Computed values

In the lab, CdS (P63mc) shows a volume of 25.12 Å³/atom (diffraction).
Task: estimate the DFT (r2SCAN) result for hexagonal CdS.
Answer: volume 25.4 Å^3/atom